Computed values

According to DFT-PBEsol, a (101)-oriented surface of PtGe4 (P4/nbm, #125) (d_slab = 5.7 Å) has a surface energy σ of 0.81 J/m^2.
According to DFT-PBEsol, Au_Cd in CdHgSSe (R3m, #160) (site fraction 1/7) has a lattice parameter along the a axis of 4.214 Å, a c of 20.76 Å, an avg. dopant–NN distance (4 neighbors) of 2.516 Å and a relative change in volume per atom of -0.942 %.
According to DFT-PBE, a (100)-oriented surface of rutile-type CrO2 (d_slab = 4.4 Å) has a DOS within ~0.2 eV of E_F of 0.320 states/eV per atom, a spin polarization near E_F of 100 % and a maximum atom-resolved spin moment of 2.048 μ_B.
At the DFT-PBE level, WMoTe4 (C2/m, #12) (remark: doubtful: it includes the strain energy of another functional's geometry) shows a formation enthalpy of -0.16 eV per atom.
At the DFT-PBEsol level, a (10-10)-oriented surface of ZnO (d_slab = 11.2 Å) shows a surface energy σ of 1.00 J/m^2.
According to DFT-r2SCAN, Vac_O[0] (site 4 of 4) in WRu3O8 (Pmmm, #47) (24-atom supercell) (remark: doubtful: the cells may differ in a second way, such as a distortion that only some of them made, so their differences needn't come from the stated change) has a DOS within ~0.4 eV of E_F of 0.699 states/eV per atom.
According to DFT-HSE06, a (110)-oriented surface of B3 AlP (d_slab = 3.9 Å) has a calculated min. direct gap of 3.251 eV. In experiments on bulk AlP (zincblende, F-43m), the smallest direct gap is 3.63 eV (at zone centre, extrapolated to 0 K).
According to HSE06@PBE, a sheet of HfSSe (P3m1, #156) (layer number N = 1) has a calculated min. direct gap of 2.596 eV.
At the PW91 level, the (001) surface of rock-salt CaS (Fm-3m) (5.6 Å film) shows a surface energy σ of 0.42 J/m^2.
According to DFT-PBE, a sheet of Mo3TeSe5 has a formation enthalpy of -0.61 eV per atom.
According to DFT-PBE, a (11-20)-oriented surface of ZnSiSb2 (P3m1, #156) (d_slab = 4.3 Å) has a VBM depth below vacuum of 5.06 eV.
At the DFT-PBE level, Pb_Ga (site 3 of 5) in Ga5AlP4As2 (P3m1, #156) (site fraction 1/15) (remark: doubtful) shows an energy of substitution of 1.54 eV.
According to DFT-PBEsol, ScGa2AlN4 (P-42m) has a lattice parameter along the a axis of 4.579 Å and a c of 4.515 Å.
At the DFT-PBEsol level, a (001)-oriented surface of rutile GeO2 (P42/mnm, #136) (d_slab = 7.2 Å) (remark: doubtful) shows a minimum distance between any two atoms of 1.807 Å.
According to DFT-PBE, a (001)-oriented surface of Si (H-capped slab of thickness 20.5 Å) has a VBM depth below vacuum of 4.83 eV.
According to DFT-PBEsol, a (11-20)-oriented surface of GaAlO3 (R-3, #148) (d_slab = 9.8 Å) has an electron affinity of 4.76 eV.
At the HSE06@PBE level, a (11-20)-oriented surface of K2Be2AsP (P-6m2, #187) (d_slab = 3.8 Å) shows a VBM depth below vacuum of 3.86 eV.
At the DFT-PBEsol level, a neutral Cl vacancy in a sheet of CdCl2 (under +0.8% of biaxial strain in its plane, 36-atom cell) (remark: doubtful) shows an electron affinity of 4.74 eV.
According to HSEsol, a sheet of PbAs2Se2Te2 (R-3m, #166) (2 monolayers) has a VBM depth below vacuum of 5.32 eV.
At the MS2 level, C_i[0] in Hf2TiC3 (P-3m1, #164) (24-atom supercell) shows a DOS within ~0.4 eV of E_F of 0.180 states/eV per atom.
According to rigid-ion Morse (force field), a (111)-oriented surface of cuprite Cu2O (d_slab = 5.0 Å) has a surface energy σ of 0.72 J/m^2.
According to DFT-r2SCAN, O_i[0] in MgNiO2 (R-3m, #166) (28-atom supercell) has a maximum displacement of a host atom from its unrelaxed position of 0.681 Å.
At the DFT-PBEsol level, FeSn2 (I4/mcm) (remark: not the ground state) shows a DOS within ~0.2 eV of E_F of 0.535 states/eV per atom, a spin polarization near E_F of -25.45 % and a maximum atom-resolved spin moment of 1.576 μ_B. As measured, it has an ordered moment of 1.7 μB (for Fe, 5 K, magnetic structure in MAGNDATA).
According to revPBE+D3(BJ), a (001)-oriented surface of CaBi2 (Cmcm, #63) (d_slab = 6.8 Å) (remark: doubtful: it includes the strain energy of another functional's geometry) has a surface energy σ of 1.01 J/m^2.